First-principles data

compound & space group & case & functional & atomic volume [Å^3/atom] & expt. \\
\hline
LaSnSbO6 & P-31c & - & PBEsol & 14 & - \\
Ni$_{7}$Si & No. 225 & -1.2% [111] uniaxial strain & SOGGA & 10 & - \\
Zr$_{2}$Ta$_{4}$Mo$_{2}$Si$_{3}$Ge & No. 5 & - & PET-OMAD-S (machine-learned potential) & 16 & - \\
C$_{6}$H$_{15}$N$_{3}$O$_{7}$ & No. 4 & - & PET-OMat-S+D3(BJ) (machine-learned potential) & 9 & volume 8.63 Å³/atom (98 K, diffraction) \\
La3YLu2O9 & P3m1 & -2% biaxial strain in the (10-10) plane & r2SCAN & 15 & - \\
Ca & No. 139 & - & PET-OMat-S (machine-learned potential) & 42 & Ca (Fm-3m): volume 43.93 Å³/atom (298 K, diffraction) \\
KAu2P & I-42d & -1.5% biaxial strain in the (001) plane & PBEsol & 29 & - \\
ReSnTeS$_{2}$Se & No. 8 & ε$_{biax}$ = +1.5% in the (010) plane & PBEsol & 24 & - \\
YReFe$_{4}$ & No. 216 & - & BEEF-vdW & 14 & - \\
BaSrNiSbO$_{6}$ & No. 216 & ε$_{biax}$ = -2% in the (001) plane & PET-MAD-S 1.6 (machine-learned potential) & 12 & - \\
W$_{5}$Ag$_{3}$ & No. 12 & - & PET-OMat-S (machine-learned potential) & 17 & - \\
Al$_{3}$GaN$_{4}$ & No. 221 & - & PBEsol & 9 & - \\
Mg$_{2}$AgGaSeS$_{3}$ & No. 8 & - & r2SCAN & 23 & - \\
Ba$_{2}$Au$_{6}$In & No. 225 & - & r2SCAN & 25 & - \\
Zr$_{4}$N$_{3}$ & No. 65 & ε$_{biax}$ = -2.4% in the (001) plane & PET-OMAD-S (machine-learned potential) & 13 & - \\
RuPdGe$_{2}$Si$_{2}$ & No. 166 & - & PBEsol & 16 & - \\